| crystal | space group | case | functional | volume [Å³/atom] | measured |
|---|---|---|---|---|---|
| Mo₃P | I-42m, tetragonal | -0.8% [100] uniaxial strain | MACE-MPA-0 (machine-learned potential) | 14.2 | unstrained Mo3P (I-42m): volume 14.46 Å³/atom (173 K, diffraction) |